Simulation summary

Experimentally, undoped ScCuO2 (3-layer polytype, R-3m) has an optical gap of 3.88 eV (powder, UV-vis absorption spectra). According to TASK, Mn substituting for Sc in 2H-ScCuO2 [P63/mmc] (1 in 8) has a calculated largest energy gap near the Fermi level of 2.443 eV and a calculated HOMO-LUMO energy gap ΔE<sub>HL</sub> of 0.000 eV.
At the SG4 level, a Va<sub>S</sub><sup>0</sup> center (site 2 of 4) in Cd<sub>4</sub>HgS<sub>4</sub>Se [Cm] (30-atom cell, from the pure elements) shows an energy of formation of 2.58 eV.
According to GGA-PBEsol, ScZn<sub>4</sub>Ga<sub>2</sub> [P2/m] has a DOS within ~0.4 eV of E<sub>F</sub> of 0.312 states/eV per atom.
At the PET-MAD-S 1.6+D3(BJ) (machine-learned potential) level, Zn<sub>3</sub>Ga<sub>2</sub>Sn<sub>3</sub>N<sub>8</sub> [P-4] shows a ΔH<sub>f</sub> of -0.27 eV per atom.
According to TM, the (110) surface plane of Y<sub>4</sub>AuAl<sub>3</sub> [P4/mmm] (7.6 Å film) (remark: doubtful: it includes the strain energy of another functional's geometry) has a surface energy per unit area of 1.36 J/m2.
According to HISS+SOC, the (010) surface plane of double perovskite Sr<sub>2</sub>YSbO<sub>6</sub> (8.8 Å film) has a valence band maximum below the vacuum level of 7.17 eV.
At the PET-OMat-S (machine-learned potential) level, Fe_{Si} in BeAg2SiTe4 [I-4] (substituted fraction x = 1/4) shows a ΔE<sub>sub</sub> of 0.97 eV.
According to PET-MAD-S 1.6 (machine-learned potential), the (10-10) surface of HfPo [P63/mmc] (6.4 Å film) has a surface energy per unit area of 0.04 J/m2.
At the HSE level, a Mo<sub>Ge</sub><sup>0</sup> center (next to 4 Ge, 3 Mo and 1 Ta) in TaMo<sub>3</sub>Ge<sub>7</sub>Si [Pm] (24-atom cell, from the pure elements) (remark: doubtful: it includes the strain energy of another functional's geometry) shows an energy of formation of 2.21 eV.
According to BEEF-vdW, Pt substituting for Ir in Hf3Ir2CuAl3 [P31m] (1 in 6) has a ΔE<sub>sub</sub> of -0.13 eV.
At the OFR2 level, Se substituting for B (site 1 of 2) in β-MoB2 [R-3m] (1 in 16) (remark: doubtful: it includes the strain energy of another functional's geometry) shows a ΔE<sub>sub</sub> of 3.26 eV.
According to r2SCAN+D3(BJ), an atomically thin sheet of WReS<sub>2</sub>Se<sub>2</sub> [Cm] (2 layers) has a cleavage energy of 0.47 J/m2.